DFT results

Calculations on Ru3Si2B2 (Cmmm) with DFT-HSE06 yield a calculated band gap of 0.00 eV. With PET-MAD-S 1.6 (machine-learned potential), we obtain for ilmenite-type ZnGeO₃ an atomic volume of 9.9 Å^3/atom. With DFT-PBEsol, we obtain for 87R-SiC an atomic volume of 10.3 Å^3/atom. In the lab, SiC (R3m) shows a volume of 10.36 Å³/atom (diffraction). Calculations on ZnMoF6 (R-3) with DFT-r2SCAN yield a max. atomic spin moment m_s of 1.714 μ_B and a median photon energy of the optical transitions of 9.846 eV. Calculations on SrPd₃Cu₂ (P6/mmm) with DFT-PBEsol yield a lowest optical phonon frequency at Γ (imaginary shown as negative) of 63.64 cm⁻¹, a R at 589 nm of 60.83 %, an index of refraction at 589 nm of 2.736, an imaginary part of the refractive index at 589 nm of 3.739 and an imaginary part of the refractive index at 193 nm of 1.366. With WC, we obtain for RbY₂TlSe₄ (P6̄m2) a m_h* (harmonic average over directions) of 0.618 m_e. With DFT-PBEsol, we obtain for Hf₂ZrPbO₈ (P4̄2m) a m_e* of 0.89 m_e. With DFT-HSE06, we obtain for PbHgSe₂ (Pnma) a calculated E_g (direct) of 1.373 eV. Calculations on CoNiAl₂ (P2₁/m) (on the lattice of CoNiSi2) with DFT-r2SCAN yield a mean density of states in a window of roughly ±0.2 eV centred on E_F of 0.627 states/eV per atom. Calculations on HfCoSn (P6̄2m) with DFT-r2SCAN yield a ΔH_f of -0.37 eV atom⁻¹. With SOGGA11, we obtain for U₂NiHgSn₂ (P6̄m2) a net magnetization of 0.00 μ_B/atom. With TPSS, we obtain for Ca2RhAlO6 (C2/m) (remark: doubtful: it includes the strain energy of another functional's geometry) a ΔH_f of -2.25 eV atom⁻¹. With DFT (LDA), we obtain for Hf₄WS₄Se₆ (P3m1) (remark: doubtful: the average over energy may be far from the value at the Fermi level itself, and can even change the other way) a mean density of states in a window of roughly ±0.4 eV centred on E_F of 0.225 states/eV per atom. With WC, we obtain for WPt5 (P4/mmm) (at 20 GPa) a mean density of states in a window of roughly ±0.2 eV centred on E_F of 1.103 states/eV per atom. With HISS, we obtain for MnPt3Ni12 (P4/mmm) a net magnetization of 0.95 μ_B/atom. Calculations on C8H10N2 (P21/c) (at 8 GPa) with vdW-DF-cx yield a calculated band gap of 5.21 eV.